According to derived from DFT (r²SCAN), KTaS4 (P1, no. 1) has a band gap of the r2SCAN run from which G0W0 starts of 1.68 eV.
At the r²SCAN level, SrSc2O4 (Cmcm, no. 63) (spin-restricted) shows a volume of 13 Å³/atom.
At the GGA-PBEsol level, ScV4Pt5 (P4/m) shows a shear modulus of 120 GPa and a Young's modulus of 308 GPa.
According to DD-r²SCANH, BeO (Pnma, no. 62) has a calculated band gap of 10.8 eV. In experiments on BeO (wurtzite, P63mc), the band gap is 10.6 eV.
At the r²SCAN level, a (1 0 5)-oriented Ba3CdZnSc2As2O5 surface (I-4m2, no. 119) shows a surface energy of 0.8 J/m2.
At the r²SCANh level, BaVRuH6 (Cc, no. 9) shows a volume of 12 Å³/atom.
At the r²SCAN+rVV10 level, Au2SbI (P4/mmm, no. 123) shows a net moment of 0.0 μB/atom.
At the r²SCAN level, SrZrSi (Pmmn, no. 59) shows a net moment of 0.0 μB/atom.